First-principles data

[r2SCAN meta-GGA] BaSrLa2CoTe2O12 [R3]: net spin moment = 0.2 μ_B/atom
[DFT-LDA] MnNiSn4 [#123] (remark: not the ground state): net spin moment = 0.5 μ_B/atom
[r2SCAN meta-GGA] delafossite CuFeO2: net spin moment = 1.2 μ_B/atom; vs expt.: saturation moment per atom 1.25 μB (delafossite, rhombohedral, powder, in a saturating field, 8 K, pulsed-field magnetization)
[r2SCAN meta-GGA] LuFeSi [#63] (remark: doubtful: it relaxed to a cell whose proportions differ from the given one's by over 8%): net spin moment = 0.5 μ_B/atom
[PBEsol+SOC] MnSn2O2Cl2 [#12], spins up-up-down: net spin moment = 0.2 μ_B/atom
[DFT (PBEsol)] Ti3Pd2PtIn3 [#189], +1.2% uniaxial strain along [0001]: net spin moment = 0.1 μ_B/atom
[DFT (PBEsol)] IrNi4Ag [#156]: net spin moment = 0.5 μ_B/atom
[HSE06 hybrid DFT] MoCo3 [P-6m2]: net spin moment = 1.3 μ_B/atom
[PBEsol+SOC] NbCo2Si [#225]: net spin moment = 0.4 μ_B/atom
[DFT-LDA] Fe2ZnSi [#123], +4.5% uniaxial strain along [001], other dimensions held: net spin moment = 0.3 μ_B/atom
[r2SCAN meta-GGA] Mn2Pt3Pd3 [#1], on the lattice of Mn2Pt3Ni3: net spin moment = 0.0 μ_B/atom
[HSEsol] Fe9Co2Ni [#123]: net spin moment = 2.5 μ_B/atom
[optB86b-vdW+U] C10H24N2NiO6 [#5], at 1 GPa: net spin moment = 0.0 μ_B/atom
[DFT (PBEsol)] BaCoO2 [#67], -1.5% biaxial strain in the (010) plane: net spin moment = 0.0 μ_B/atom
[AM05] Pt3Co5Pd2 [#156]: net spin moment = 1.1 μ_B/atom
[DFT (PBEsol)] SrHfFe4Ge4 [#12]: net spin moment = 0.7 μ_B/atom
[AM05] Rh2MnIn [#123], spins 120° spiral: net spin moment = 0.0 μ_B/atom
[r2SCAN meta-GGA] AgCu4CoSn2 [#25], -1% biaxial strain in the (010) plane: net spin moment = 0.2 μ_B/atom
[DFT (PBEsol)] CmSe2 [P4/nmm]: net spin moment = 2.3 μ_B/atom
[r2SCAN meta-GGA] GdCoPb5 [#123], on the lattice of GdCoIn5: net spin moment = 1.1 μ_B/atom
[DFT-LDA] CuCo2Sn2 [#51]: net spin moment = 0.0 μ_B/atom
[r2SCAN meta-GGA] L10 FePt [#123], +4.5% shear strain between [110] and [001]: net spin moment = 1.8 μ_B/atom; vs expt.: unstrained FePt (P4/mmm): net moment 1.7 μB/atom
[r²SCAN50] Sr2LuFeO6 [#225]: net spin moment = 0.3 μ_B/atom
[BEEF-vdW] La3LuCo4Sn2 [#38], at 1.5 GPa: net spin moment = 0.2 μ_B/atom